Calculated properties

delafossite AgAlO2 in R-3m, As substituting for Al, 1 in 16; HSE06; unit cell dimension a: 2.910 Å; lattice constant c: 18.37 Å; average bond length at the dopant site (6 nearest neighbors): 2.095 Å; relative change in volume per atom: 1.723 %
HfGeO4 in P-421m; HSE06; unit cell dimension a: 4.618 Å; lattice constant c: 6.131 Å; ρ: 8.006 g/cm^3; average nearest-neighbor distance: 1.925 Å; closest atom–atom distance: 1.888 Å
CdHg6Te7 in Cm; r2SCAN; unit cell dimension a: 15.42 Å; unit cell dimension b: 4.655 Å; lattice constant c: 13.91 Å
LaCuSe2 in P21/c, phosphorus substituting for selenium (5-fold site), with 6.25% phosphorus; r2SCAN; unit cell dimension a: 6.835 Å; unit cell dimension b: 7.589 Å; lattice constant c: 7.237 Å; mean distance between the dopant and the closest atom: 2.257 Å; relative change in volume per atom: -0.409 %
gamma-H4NI, sulfur substituting for iodine, 1 in every 8 substituted; r2SCAN+D3(BJ); unit cell dimension a: 6.085 Å; lattice constant c: 4.322 Å; average bond length at the dopant site (4 nearest neighbors): 2.159 Å; relative change in volume per atom: -0.215 %
MgCd4Zn3O8 in P3m1; r2SCAN; unit cell dimension a: 3.394 Å; lattice constant c: 22.38 Å
Bi2SiO5 in Cmc21; r2SCAN; unit cell dimension a: 15.24 Å; unit cell dimension b: 5.490 Å; lattice constant c: 5.340 Å [expt.: a = 15.19, c = 5.314 Å (on the paper's own axes)]
Zn2SiO4 phase II, chromium substituting for zinc, 1 in every 12 substituted; HSE06; unit cell dimension a: 7.073 Å; lattice constant c: 6.441 Å; average bond length at the dopant site (4 nearest neighbors): 2.026 Å; relative change in volume per atom: 0.747 %